IrPtGeSi [P21/m], (010) surface, 5.4 Å film / revPBE (remark: doubtful: it includes the strain energy of another functional's geometry) / surface energy per unit area 1.62 J/m2
HgCd2S2Se [P3m1], (11-20) surface, 4.2 Å film / PBEsol / electron affinity (EA) 4.03 eV
SnGe2SeTe2 [P3m1], (11-20) surface, 4.2 Å film / LDA / ionization energy 4.81 eV
trigonal PbSi5C6 [No. 156], neutral silicon-on-carbon antisite defect (site 1 of 6), relative to the pure elements, supercell of 36 atoms / PBE (remark: doubtful: it includes the strain energy of another functional's geometry) / defect formation enthalpy ΔH_f 3.23 eV
Ti3MoRuCo [P4mm], under +0.5% of biaxial strain in the (001) plane / PBE / average DOS within approximately ±0.4 eV of the Fermi level 0.801 states/eV per atom / spin polarization near the Fermi level 0.76 % / largest single-site spin moment (m_max) 0.557 Bohr magnetons
(11-20) trigonal C2Si surface [No. 156], t_film = 7.4 Å / PBE / surface energy per unit area 2.10 J/m2
KSbS2 [C2/c], neutral S-on-Sb antisite, 32-atom cell / PBE / average outward breathing displacement of the defect's nearest neighbours -0.127 Å / maximum displacement of a host atom from its unrelaxed position 0.298 Å
BiSb3Se6, titanium substitutional on antimony (site 1 of 3) in a sheet, site fraction 1/6 / TPSS (remark: doubtful: the moment doesn't fit the electron count, so bands are partly filled on this k-mesh) / total magnetization of the cell 0.893 Bohr magnetons / largest single-site spin moment (m_max) 0.799 Bohr magnetons
rock-salt BaTe [Fm-3m], (110) surface, 7.4 Å film / HSE06 / electron affinity (EA) 2.42 eV; vs expt.: BaTe (cubic, Fm-3m): electron affinity 1.43 eV (298 K)
orthorhombic Sn2S3Se [No. 26], two-dimensional structure, 1-layer / HSE03 / calculated smallest valence-to-conduction band gap at the same k-point 1.692 eV
monoclinic HfZrS4 [No. 12] / r2SCAN+D3(BJ) / cell parameter a 13.29 Å / unit cell dimension b 3.645 Å / length of lattice vector c 12.62 Å / density 4.909 g/cm3 / mean nearest-neighbor separation 2.542 Å / angle between the a and c axes of the conventional cell 118.3 degrees
tetragonal LaRu2As2 [No. 139], neutral interstitial ruthenium, 25 atoms/cell / r2SCAN / maximum displacement of a host atom from its unrelaxed position 0.420 Å
ZB InP / SevenNet-l3i5 (machine-learned potential) / formation energy -0.22 eV atom⁻¹; vs expt.: formation enthalpy -88.7 kJ/mol (298 K)
TlPbI3 [Cmcm] / r2SCAN / atomic volume 42.3 Å³ per atom; vs expt.: volume 40.81 Å³/atom (diffraction)
(110) tetragonal NaYAgIn surface [No. 99], t_film = 7.7 Å / r2SCAN (remark: doubtful: it includes the strain energy of another functional's geometry) / surface energy per unit area 0.72 J/m2
monoclinic HfTiSe4 [No. 12], two-dimensional structure, 1-layer / PBE+D3(BJ) (remark: doubtful) / average DOS within approximately ±0.2 eV of the Fermi level 0.168 states/eV per atom
trigonal Sr3Ta2NbO9 [No. 164] / MACE-MPA-0 (machine-learned potential) / compression modulus 177 GPa
Bi13O20 [I23] / PBE / cell parameter a 10.47 Å; vs expt.: a = 10.25 Å (diffraction)
In4B2As5P [P1] / PET-OMAD-S (machine-learned potential) / arithmetic mean of the Voigt and Reuss shear moduli 36.68 GPa / polycrystalline Young's modulus (Hill) 93.88 GPa / frequency of the highest optical mode at Γ in the computed cell 666.0 cm-1 / ΔE_mix vs. Imm2 In2BAs3 and Imm2 In2BP3 -5.797 meV atom⁻¹
monoclinic Ta3Si2Ge4 [No. 5] / MACE-MPA-0 (machine-learned potential) / arithmetic mean of the Voigt and Reuss shear moduli 129.5 GPa / polycrystalline Young's modulus (Hill) 319.9 GPa / frequency of the highest optical mode at Γ in the computed cell 327.9 cm-1 / ΔE_mix vs. P6222 TaSi2 and P6222 TaGe2 22.12 meV atom⁻¹
(010) orthorhombic CoTe2 surface [No. 58], t_film = 6.3 Å / PBE / surface energy per unit area 0.43 J/m2
monoclinic WMoP3As [No. 8], neutral vacant molybdenum site, relative to the pure elements, supercell of 36 atoms / PET-OMat-S (machine-learned potential) / defect formation enthalpy ΔH_f 2.66 eV
cubic AgCdSb [No. 216], tin substitutional on antimony, site fraction 1/8 / PET-MAD-S 1.6 (machine-learned potential) / substitution energy E_sub 0.07 eV
CaPbMo2O8 [I-4], neutral H interstitial, 24-atom cell, from the pure elements / r2SCAN / defect formation enthalpy ΔH_f 1.07 eV